Simulation summary

When RuO2 (space group P42/mnm) (-3% biaxial strain in the (001) plane) is calculated with PET-MAD-S 1.6 (machine-learned potential), the average volume per atom is 10 Å³ per atom. Measurements on unstrained RuO2 (P42/mnm) find a volume of 10.45 Å³/atom (diffraction). We ran LDA on HfSiS (space group P4/nmm) and found that its average volume per atom is 16 Å³ per atom. In experiments on it, the volume is 16.52 Å³/atom (diffraction). When AlBN2 (space group R3m) (-3% isotropic strain within the (11-20) plane) is calculated with PBE, the average volume per atom is 8 Å³ per atom. We ran SCAN on ordered CdTe0.75S0.25 (space group P-43m) and found that its average volume per atom is 32 Å³ per atom.